DFT results

At the PBEsol level, tantalum incorporated on the tungsten sublattice in hexagonal tungsten nitride WN (space group P6_3mc) (1 in every 18 substituted) shows a density of states within about 0.4 eV of the Fermi level of 0.651 states/eV per atom.

At the PBEsol level, a (110)-oriented surface of tetragonal MnNiAl2 intermetallic (space group P4/mmm) (4.0 Å thick) (remark: doubtful: it includes the strain energy of another functional's geometry) shows a surface energy of 2.01 J/m2.

According to r2SCAN, C49 TiSi2 (space group Cmcm) has a density of states within about 0.4 eV of the Fermi level of 0.264 states/eV per atom.

At the PBE level, a (010)-oriented surface of orthorhombic gallium aluminum phosphide Ga2AlP3 (space group Imm2) (11.7 Å thick) shows a surface energy of 0.72 J/m2.

At the PBEsol level, a (100)-oriented surface of theta-Al2O3 (22.9 Å thick) shows a theoretical band gap of 4.31 eV. Experiment gives bulk Al2O3 (θ, C2/m) a band gap of 7.4 eV.

According to PBEsol, the neutral gallium vacancy (site 5 of 5) in monoclinic ordered GaP0.6As0.2Sb0.2 (space group Cm) (relative to the pure elements, supercell of 30 atoms) (remark: doubtful) has a formation energy of 1.56 eV.

At the r2SCAN level, MnO2 (space group P42nm) shows a lattice constant a of 4.391 Å and a lattice constant c of 2.863 Å.

According to HSE06@PBE, the (010) surface of Li3Ga2AlO6 (space group C2/m) (4.3 Å film) has an electron affinity of 2.95 eV.

At the PBE+D3 level, rhombohedral ordered Mg2AsBr0.25Cl0.75 (space group R-3m) shows a theoretical band gap of 0.64 eV.

According to PBEsol, triclinic YScGeSiO7 (space group P1) has a mean distance from Y to its 6 nearest neighbours of 2.274 Å.

According to PBE, Ca substituting for Ba in BaTaO3 (space group Pm-3m) (1 in 8) has a substitution energy of 0.48 eV.

At the PBE level, a (111)-oriented surface of cubic iridium phosphide Ir2P (space group Fm-3m) (9.7 Å thick) shows a work function of 4.96 eV.

At the r²SCAN+rVV10 level, a two-dimensional crystal of rhombohedral Bi2Se3 (space group R-3m) (1-layer-thick film) shows an electron affinity of 4.98 eV.

According to PBEsol, ScInZr2N4 (space group R3m) has a density of states within about 0.4 eV of the Fermi level of 0.175 states/eV per atom.

According to LDA, the (111) surface of Na2Te (space group Fm-3m) (12.3 Å film) has a surface energy of 0.24 J/m2.

According to r²SCAN+rVV10, orthorhombic RhNi4 intermetallic (space group Immm) (remark: doubtful: it includes the strain energy of another functional's geometry) has a formation energy of 0.02 eV/atom.

According to optB86b-vdW, monoclinic ordered W0.5Mo0.5SSe (space group Pm) has a hole mass (harmonic mean over directions) of 0.846 m_e.

According to rVV10, chlorine incorporated on the selenium sublattice (next to 3 Nb) in hexagonal niobium tungsten selenide NbWSe4 (space group P-6m2) (1 in every 16 substituted) has a lattice constant a of 3.414 Å, a lattice constant c of 13.08 Å, a mean distance from the doped site to its 3 nearest neighbours of 2.610 Å and a change in volume per atom of -0.585 %.

At the GFN1-xTB (tight binding) level, arsenic incorporated on the germanium sublattice (site 4 of 6) in trigonal ordered Ge0.75Si0.25 (space group P3m1) (4.17% As substitution) shows a theoretical gap between filled and empty levels of 0.000 eV.

According to vdW-DF2, oxygen incorporated on the fluorine sublattice in lithium fluoride LiF (1 in every 27 substituted) has a net spin moment of the cell of 1 μB and a largest spin moment on one atom of 0.863 μB.

At the PBEsol level, Ba2TiZrO6 (space group P4/mmm) shows a theoretical band gap of 2.21 eV. Experimentally, Ba2TiZrO6 (alloy, Pm-3m) has a band gap of 3.3 eV (diffuse reflectance).

At the PBE level, cubic La3Sn intermetallic (space group Pm-3m) shows a density of states within about 0.2 eV of the Fermi level of 1.372 states/eV per atom and a mean Fermi velocity of 3.102 10⁵ m/s.

According to PET-OMAD-S (machine-learned potential), a (11-20)-oriented surface of rhombohedral ordered In0.8Al0.2P0.8As0.2 (space group R3m) (4.1 Å thick) has a surface energy of 0.58 J/m2.

At the LDA level, antimony incorporated on the molybdenum sublattice (next to 3 Se and 3 Te) in trigonal ordered MoSe1.5Te0.5 (space group P3m1) (1 in every 8 substituted) (remark: doubtful: it includes the strain energy of another functional's geometry) shows a substitution energy of 3.98 eV.

According to PBE, orthorhombic ordered In0.25Ga0.25Al0.5As0.5Sb0.5 (space group Fmm2) has a formation energy of -0.24 eV/atom.

According to r2SCAN, a (110)-oriented surface of orthorhombic palladium nickel silicide PdNiSi2 (space group Pmm2) (4.6 Å thick) has a mean distance to the nearest neighbour of 2.335 Å, a distance between the film's outermost nuclei of 2.603 Å and a shortest distance between two atoms of 2.262 Å.

At the revTPSS level, the (11-20) surface of Al4PAs2Sb (space group R3m) (6.1 Å film) shows an ionization potential of 5.18 eV.

At the PBE level, a (100)-oriented surface of double perovskite Sr2NiMoO6 (space group I4/m) (5.6 Å thick) (remark: not the ground state) shows a mean distance to the nearest neighbour of 1.956 Å, a distance between the film's outermost nuclei of 5.200 Å and a shortest distance between two atoms of 1.778 Å.

At the PBE level, trigonal Ru9Hg3B2C (space group P-3m1) shows a formation energy of 0.35 eV/atom.

At the PBE level, Ru substituting for Ni in Ni (space group Fm-3m) (1 in 27) shows a lattice constant a of 3.534 Å, a mean distance from the doped site to its 12 nearest neighbours of 2.510 Å and a change in volume per atom of 1.312 %.

According to HSE06@PBE, a (10-10)-oriented surface of wurtzite CdTe (8.1 Å thick) has an ionization potential of 5.77 eV. As measured, CdTe (F-43m) has an ionisation energy of 5.78 eV.

According to PBE+D3(BJ), trigonal ordered In0.5Ga0.5Se0.5Te0.5 (space group P3m1) has a volume of 29.5 Å³/atom.